Formula	Space group	Functional	Remark	Result	experiment
C14 Mn2Ti	-	r2SCAN0	-	site-resolved spin magnetic moment of Ti 1.29 μB; site-resolved spin magnetic moment of Mn 4.27 μB	-
NiSbY	F-43m	HSE06, corrected for spin-orbit coupling	-	ΔH_f -1.07 eV per atom	-
copper aluminate spinel	-	MS2	in its own antiferromagnetic order	net magnetic moment μ 0.00 μ_B/atom	-
Y-124	Cmmm	vdW-DF2	-	site-resolved spin magnetic moment of Cu 0.00 μB	-
B2 thallium bromide	-	DFT (LDA)	-	ΔH_f -0.75 eV per atom	formation enthalpy -173.2 kJ/mol (298.15 K)
spinel zinc gallate	-	r2SCAN+D4	without LO-TO splitting	highest Γ-point phonon frequency 717 cm^-1	highest zone-centre phonon 706 cm⁻¹ (powder, Raman)
scheelite-type CaMoO4	I41/a	HSE06+D3	-	electronic part of the relative permittivity (ε_el) 3.58	-
LaNi	Cmcm	DFT-PBE	-	average volume per atom 23.1 A^3/atom	-
eta-Ni2OTi4	-	rev-vdW-DF2	-	net magnetic moment μ 0.06 μ_B/atom	-
Ni3Ta	P2_1/m	r2SCAN0	-	a-axis length 4.404 Å; lattice constant b 5.226 Å; c-axis lattice parameter 8.574 Å; crystallographic angle β 99.37 deg	a = 4.532, b = 5.125, c = 8.632 Å (quoted cell, on the paper's own axes)
cesium antimony iodide	P-3m1	AM05	-	average volume per atom 47.9 A^3/atom	volume 45.73 Å³/atom (diffraction)
osmium sesquisilicide	Pbcn	LAK	-	ΔH_f -0.38 eV per atom	formation enthalpy -49.5 kcal/mol (298 K)
niningerite (magnesium sulfide)	-	DFT-HSE06	of the electrons alone, at long wavelengths	refractive index 2.23; birefringence δ 0.000	refractive index 2.271 (at 589 nm, 298 K)
Heusler GeMnRu2	-	BEEF-vdW	-	average volume per atom 13.7 A^3/atom	-
ZnWO4	P2/c	DFT-HSE06	-	ΔH_f -1.96 eV per atom	formation enthalpy -1231 kJ/mol (298 K, Kubaschewski's thermochemical tables)
orthorhombic zinc germanium nitride	-	OFR2	-	a-axis length 5.445 Å; lattice constant b 6.414 Å; c-axis lattice parameter 5.191 Å	a = 5.467, b = 6.446, c = 5.191 Å (powder XRD, on the paper's own axes)
CuRb2S4V	Fddd	DFT-r2SCAN	-	cohesive energy 3.95 eV per atom	-
tetragonal scheelite bismuth vanadate	-	r2SCANh	-	a-axis length 5.106 Å; c-axis lattice parameter 11.599 Å	a = 5.147, c = 11.722 Å (tetragonal scheelite type)
BaIn2O4	P21/c	revPBE+D3	-	calculated bandgap energy 1.39 eV	band gap 2.8 eV (monoclinic, powder, diffuse reflectance)
rutile-type iron(II) fluoride	-	r2SCANh	-	average volume per atom 12.0 A^3/atom	volume 12.17 Å³/atom (diffraction)
L21 GaMnNi2	-	vdW-DF2	-	a-axis length 5.954 Å	a = 5.796 Å (L21, polycrystal, 298 K, X-ray diffraction)
Cs2Hg6S7	P4_2nm	r2SCANh	-	ΔH_f -0.56 eV per atom	-
europium oxysulfate	C2/c	AM05	-	site-resolved spin magnetic moment of Eu 6.02 μB; site-resolved spin magnetic moment of O 0.24 μB	-
α-InCl	P213	optB86b-vdW	-	calculated smallest valence-to-conduction band separation at the same k-point 2.08 eV	-